DFT results

With PBEsol+SOC, we obtain for zinc-blende CdSe (F-43m) (-1.5% uniaxial strain along [111]) a calculated smallest direct gap of 0.278 eV. In the lab, unstrained CdSe (zincblende, F-43m) shows a band gap of 1.7 eV (300 K).
Calculations on La4S2TeSeH4 (C2/m) ((010) in-plane biaxial strain of +1.5%) with r2SCAN+D4 yield a calculated smallest direct gap of 2.340 eV.
Calculations on Sr4AlGa3O10 (Fmm2) (using the Ca4AlGa3O10 cell parameters) with DD-RSH-CAM yield a calculated smallest direct gap of 6.183 eV.
With HSE06, we obtain for CdZnSe2 (P3m1) a calculated smallest direct gap of 1.678 eV. In the lab, CdZnSe2 (alloy, F-43m) shows a band gap of 2.1 eV (experimental value quoted from Adachi's 2009 compilation).
With r2SCAN, we obtain for cristobalite-type PNO (I2_12_12_1) a calculated smallest direct gap of 6.327 eV.
Calculations on BaCaTe2 (R3m) (using the BaSrTe2 cell parameters) with HSE06 yield a calculated smallest direct gap of 2.828 eV.
With HSE06, we obtain for Ba2HFCl2 (P-4m2) a calculated smallest direct gap of 5.109 eV.
With HSE06, we obtain for GeSbF5 (C2/c) a calculated smallest direct gap of 3.693 eV.
With HSE06, we obtain for MgScNO (P4/mmm) (at 2.5 GPa) a calculated smallest direct gap of 1.959 eV.
With r2SCAN, we obtain for HgZn4Te5 (R3m) a calculated smallest direct gap of 0.869 eV.
With HSE06, we obtain for HgHfBr6 (R-3) (on the lattice of HgHfCl6) a calculated smallest direct gap of 2.693 eV.
Calculations on tetragonal lead titanate (shear strain of +0.75% between the [001] and [100] directions) with LDA yield a calculated smallest direct gap of 2.740 eV.